formula & space group & case & experiment & theory & volume [Å³ per atom] \\
\hline
ordered Al₀.₅Ga₀.₅P & No. 115 & - & - & PBEsol & 20 \\
CaPbS₂ & No. 123 & - & - & r²SCAN & 25 \\
TaW₂ & No. 139 & - & - & EAM (force field) & 16 \\
Si₂Sr & No. 191 & - & Si2Sr (P4332): volume = 23.04 Å³/atom (diffraction) & r2SCAN+D3(BJ)-ATM & 22 \\
ScAlN2 & P4/nmm & +1.6% biaxial strain in the (001) plane & - & r²SCAN & 10 \\
graphite (C) & No. 194 & (0001) plane strained biaxially by -1.2% & unstrained C (P63/mmc): volume = 8.82 Å³/atom (diffraction) & LDA & 8 \\
C15 LaRh₂ & No. 227 & - & volume = 18.49 Å³/atom (diffraction) & PBE & 19 \\
cristobalite-type BPO4 & I-4 & +1.5% biaxial strain in the (110) plane & unstrained BPO4 (I-4): volume = 10.38 Å³/atom (diffraction) & r²SCAN & 11 \\
rock-salt SrS & Fm-3m & - & volume = 27.14 Å³/atom (diffraction) & PBE & 28 \\
bcc Ta & - & (001) plane strained biaxially by +0.5% & unstrained Ta (Im-3m): volume = 18.01 Å³/atom (diffraction) & spline MEAM (force field) & 18 \\
zinc-blende HgSe & F-43m & at 6 GPa & HgSe (F-43m) at ambient pressure: volume = 28.07 Å³/atom (diffraction) & r²SCAN & 27 \\
L12 Al₃Y & No. 221 & - & - & PBEsol & 19 \\
C₂MoTiV & No. 160 & - & - & r²SCAN & 11 \\
KLuS₂ & No. 166 & - & volume = 24.61 Å³/atom (301 K, diffraction) & PET-OMAD-S (machine-learned potential) & 24 \\
HfN₃Ti₂ & No. 139 & - & - & optB88-vdW & 10 \\
Cs2TeI6 & Fm-3m & at 2 GPa & - & MACE-MPA-0 (machine-learned potential) & 43 \\